Computed values

Task: estimate the GGA-PBEsol result for rutile SnO2 in P42/mnm (-3% uniaxial strain along [110]).
Answer: lowest ω_opt(Γ) (< 0 if imaginary) 79.71 1/cm, mean phonon thermal conductivity κph at a temperature of 300 K 34.12 W m⁻¹ K⁻¹, in-plane (⊥ c) lattice thermal conductivity at 300 K 29.92 W m⁻¹ K⁻¹, κL along the c axis at 300 K 42.53 W m⁻¹ K⁻¹ and direction-averaged lattice contribution to the thermal conductivity at 300 K with every element isotopically pure 35.64 W m⁻¹ K⁻¹
In the lab, unstrained SnO2 (P42/mnm) shows a thermal conductivity of 30.3 W/(m K) (ceramic, 311 K, 98% SnO2, bulk density 6.62 g/cm3) and a thermal conductivity of 98 W/(m K) (along c, 300 K). In the lab, unstrained SnO2 (rutile, P42/mnm) shows a thermal conductivity of 55 W/(m K) (in the basal plane).

Task: estimate the GGA-PBEsol result for D03 Cu₃Al (+1.5% uniaxial strain along [111], other dimensions held).
Answer: lowest ω_opt(Γ) (< 0 if imaginary) 148.7 1/cm

Task: estimate the HSE06+D3 result for Hf1 S4 Zr1 in P2/m, #10 (-3% uniaxial strain along [010]).
Answer: lowest ω_opt(Γ) (< 0 if imaginary) 15.21 1/cm

Q: What does PET-MAD-S 1.6 (machine-learned potential) give for Cd1 Pb2 S5 Sn2 in R-3m, #166?
A: The lowest ω_opt(Γ) (< 0 if imaginary) is 30.06 1/cm.

Task: estimate the HSE result for Pd4 S1 in P-42₁c, #114 (+3.6% uniaxial strain along [100]).
Answer: lowest ω_opt(Γ) (< 0 if imaginary) 38.69 1/cm

Task: estimate the rVV10 result for Li1 S8 in P-1, #2 (remark: doubtful: the cells may differ in a second way, such as a distortion that only some of them made, so their differences needn't come from the stated change).
Answer: lowest ω_opt(Γ) (< 0 if imaginary) 12.98 1/cm

Task: estimate the PET-OMAD-S (machine-learned potential) result for YScCu2Ga2 in P-3m1 (at 3 GPa).
Answer: lowest ω_opt(Γ) (< 0 if imaginary) 71.07 1/cm

Task: estimate the MACE-MPA-0 (machine-learned potential) result for Cu2 Ge1 S1 Se1 Te2 Zn1 in Cm, #8 (on the lattice of Cu2ZnSiSeSTe2).
Answer: lowest ω_opt(Γ) (< 0 if imaginary) 53.56 1/cm

Q: What does SevenNet-l3i5 (machine-learned potential) give for Bi1 In1 O4 in Cmmm, #65?
A: The lowest ω_opt(Γ) (< 0 if imaginary) is 79.45 1/cm.

Q: What does r²SCAN give for Au1 Ca1 in Cmcm, #63?
A: The lowest ω_opt(Γ) (< 0 if imaginary) is 42.41 1/cm.

Task: estimate the GGA-PBEsol result for K4IClBr2 in I-4.
Answer: lowest ω_opt(Γ) (< 0 if imaginary) 31.69 1/cm, one-third of the trace of the high-frequency dielectric tensor 2.120, isotropically averaged refractive index n(λ → ∞) 1.456 and double refraction (ne − no) -0.002

Q: What does HISS give for Cl6 Ge1 Li2 Pb1 in R3, #146?
A: The lowest ω_opt(Γ) (< 0 if imaginary) is 51.40 1/cm.

Task: estimate the MACE-MPA-0 (machine-learned potential) result for Bi1 La1 O6 Rh1 in P312, #149.
Answer: lowest ω_opt(Γ) (< 0 if imaginary) 97.41 1/cm

Q: What does HSE give for Co1 Ir1 Si4 in R-3m, #166?
A: The lowest ω_opt(Γ) (< 0 if imaginary) is 95.40 1/cm.

Task: estimate the SevenNet-0 (machine-learned potential) result for As1 Cu1 F1 Sr1 in P4/nmm, #129.
Answer: lowest ω_opt(Γ) (< 0 if imaginary) 55.87 1/cm

Q: What does r²SCAN give for Al2 S3 in Pbcn, #60 (on the lattice of Ga2S3)?
A: The lowest ω_opt(Γ) (< 0 if imaginary) is 110.4 1/cm.